Dy5Ga3 (I4/mcm): calculated and measured properties

Volume. Experiment gives 25.39 Å³/atom (diffraction). Calculations give 25.41 Å³/atom with DFT-r2SCAN.